We ran r2SCAN+D3(BJ) on BaIrO5 [P-1] and found that its atomic volume is 14 A^3/atom.
We ran r²SCAN on TiZn2 Laves phase and found that its atomic volume is 15 A^3/atom. In experiments on it, the volume is 15.19 Å³/atom (diffraction).
When Ta8V8Fe5Co3 [P422] is calculated with HSE12, the atomic volume is 14 A^3/atom.
When Cu2ZrS3 [C2/m] is calculated with GGA-PBEsol, the atomic volume is 18 A^3/atom.
When Co3Ni2 [R-3m] is calculated with EAM (force field), the atomic volume is 11 A^3/atom.
When TaH2 [Fm-3m] is calculated with r2SCAN+SOC, the atomic volume is 8 A^3/atom.
When Pb3SnSe3Te [P4mm] is calculated with GGA-PBEsol, the atomic volume is 29 A^3/atom.
When Li2RaSnSe4 [I-42m] is calculated with HSE, the atomic volume is 28 A^3/atom.
When Hg2Al3GaSe4 [Cm] is calculated with GGA-PBEsol (remark: doubtful), the atomic volume is 27 A^3/atom.
We ran GGA-PBEsol on Sc2PBi [P6_3/mmc] and found that its atomic volume is 22 A^3/atom.
When BaCa2MgSi2O8 [P-3] is calculated with HSE, the atomic volume is 12 A^3/atom. When BaCa2MgSi2O8 (P-3) is measured, the volume is 12.38 Å³/atom (diffraction).
When TaCo3 [I4/mmm] is calculated with r²SCAN (remark: doubtful), the atomic volume is 12 A^3/atom. In experiments on TaCo3 (Pm-3m), the volume is 12.36 Å³/atom (diffraction).